First-principles data

AlGa2Te3 [C2/m] by r²SCAN+D4 (remark: doubtful: it includes the strain energy of another functional's geometry) → formation energy -0.4 eV per atom
CoIr2Ru(100) surface [I4/mmm], 7.5 Å slab by DFT-HSE06 (remark: doubtful: it includes the strain energy of another functional's geometry) → surface energy 2.8 J/m²
Al4C5ClTa2Ti8 [Pm], dopants close together by DFT-PBEsol → density of states within about 0.4 eV of the Fermi level 0.406 states/eV per atom
GeH6Zn [R-3], Li atom occupying a Zn lattice site (Li_Zn), site fraction 1/4 by MS-B86bl → density of states within about 0.4 eV of the Fermi level 0.104 states/eV per atom
AlAs2B [P-4m2], C atom occupying a B lattice site (C_B), site fraction 1/8 by r²SCAN+D3(BJ)-ATM → theoretical gap between filled and empty levels 0.000 eV
MgMnO6Sc2 [R-3], Cu atom occupying a Mg lattice site (Cu_Mg), site fraction 1/4 by DFT-HSE06 → theoretical gap between filled and empty levels 2.607 eV, net spin moment of the cell 13 μB, largest spin moment on one atom 2.949 μB
BaCu4P2(110) surface [C2/m], 11.4 Å slab by DFT-HSE06 (remark: doubtful: it includes the strain energy of another functional's geometry) → surface energy 0.8 J/m²
AgCCa2Ir [P4/mmm], Pb atom occupying an Ag lattice site (Pb_Ag), site fraction 1/6 by DFT-HSE06 → substitution energy -0.4 eV
Au2Al [Cmc21], neutral Au vacancy (10-fold site), 36-atom cell, Al-rich by DFT-r2SCAN → formation energy 0.2 eV
ordered Mg0.125Zn0.5Cd0.375S0.25Se0.25Te0.5 [P1] by MACE-MPA-0+D3(BJ) (machine-learned potential) → formation energy -0.6 eV per atom
BiLaPt [P63mc] by DFT-HSE06 → theoretical band gap 0.0 eV
orthorhombic LaO4Ta by DFT-r2SCAN → lattice constant a 3.952 Å, lattice constant b 14.71 Å, lattice constant c 5.649 Å [experimental value: a = 3.935, b = 14.757, c = 5.633 Å (diffraction, on the paper's own axes)]